orthorhombic GeSe, 2D form, 2 layers by DFT-LDA => ionization potential 4.96 eV; vs measured: GeSe (orthorhombic layered, Pnma): ionisation energy = 5.48 eV (XPS)
Sc<sub>2</sub>AsPO<sub>8</sub> in I-4m2, no. 119, neutral O vacancy (next to 1 P), 48-atom cell, from the pure elements by GGA-PBEsol (remark: doubtful: it includes the strain energy of another functional's geometry) => energy of formation 4.75 eV
VWCN in R3m, (11-20) surface, 7.6 Å film by r2SCAN meta-GGA (remark: doubtful: it includes the strain energy of another functional's geometry) => surface energy 2.35 J/m2
BP in P6<sub>3</sub>/mmc, no. 194, 2D form, 2 layers by HSE06 hybrid DFT => calculated direct gap E<sub>g</sub>,dir 0.920 eV; vs measured: BP (F-43m): smallest direct gap = 4.25 eV (film, photo- and electroreflectance)
RuPt<sub>4</sub> intermetallic in I4/mmm, no. 139, neutral Pt vacancy (next to 8 Pt and 4 Ru), 25-atom cell, Pt-rich by SevenNet-0 (machine-learned potential) => energy of formation 1.20 eV
VS in Pnma, (001) surface, 11.4 Å film by GGA-PBEsol => density of states within about 0.2 eV of the Fermi energy 0.864 states/eV per atom
Hg2STe in P3m1, (11-20) surface, 8.8 Å film by GGA-PBEsol => EA 4.46 eV
Ag<sub>2</sub>GeS<sub>3</sub> in Cmc2<sub>1</sub>, no. 36, (100) face, 5.8 Å film by PET-MAD-S 1.6 (machine-learned potential) => surface energy 0.20 J/m2
Hf<sub>3</sub>ZnCo<sub>2</sub>Ga<sub>3</sub> intermetallic in P-6, no. 174 by PET-OMat-S (machine-learned potential) => Debye temperature (elastic) 321.0 K
GeBiTe<sub>2</sub> in R-3m, no. 166 by GGA-PBEsol => density of states within about 0.2 eV of the Fermi energy 0.482 states/eV per atom, average band velocity magnitude at E<sub>F</sub> 9.844 10⁵ m/s
InAlN2 in P3m1, Si substituting for N (next to 3 Al and 1 In), 1 in 18 by GGA-PBEsol => total spin moment per cell 0.997 μ_B, largest atomic spin magnetic moment 0.176 μ_B
fluorite-type CoSi<sub>2</sub> in Fm-3m, no. 225, (110) face, 7.5 Å film by MACE-MPA-0 (machine-learned potential) => surface energy 1.60 J/m2